DFT results

Q: What does PET-OMat-S (machine-learned potential) give for monoclinic Li<sub>4</sub>InVO<sub>6</sub> (space group Cm, No. 8) (+0.5% equibiaxial strain in (001))?
A: The volume is 12 Å³ per atom.

When unstrained NaGaSi2O6 (C2/c) is measured, the volume is 10.42 Å³/atom (235 K, diffraction).
Q: What does PET-OMAD-S (machine-learned potential) give for NaGaSi2O6 (space group C2/c) (+2.25% uniaxial strain along [100])?
A: The volume is 11 Å³ per atom.

Task: estimate the PET-OMat-S (machine-learned potential) result for CuCoSeTe (space group R3m).
Answer: volume 18 Å³ per atom

Task: estimate the MACE-MPA-0 (machine-learned potential) result for NbTiV2O8 (space group Imm2).
Answer: volume 11 Å³ per atom